First-principles data

- triclinic CuPt<sub>6</sub>S<sub>14</sub> (space group P-1, no. 2): DFT-r2SCAN calculated band gap with spin-orbit coupling 0.06 eV
- hexagonal Ga<sub>3</sub>InN<sub>4</sub> (space group P6<sub>3</sub>mc, no. 186), gap: G0W0, wavelength: 589, thickness: 500: G₀W₀@r²SCAN (with r²SCAN's spin-orbit coupling added) calculated band gap with spin-orbit coupling 2.47 eV, calculated excess of the least direct gap over the band gap with spin-orbit coupling 0.00 eV; vs measured: In0.25Ga0.75N (alloy, wurtzite, P63mc): band gap = 2.71 eV (film, spectroscopic ellipsometry)
- tetragonal F<sub>32</sub>HgSn<sub>7</sub> (space group P4/mmm, no. 123): DFT-HSE06 calculated band gap with spin-orbit coupling 1.74 eV
- tetragonal F<sub>32</sub>PdSn<sub>7</sub> (space group P4/mmm, no. 123): DFT-HSE06 calculated band gap with spin-orbit coupling 2.51 eV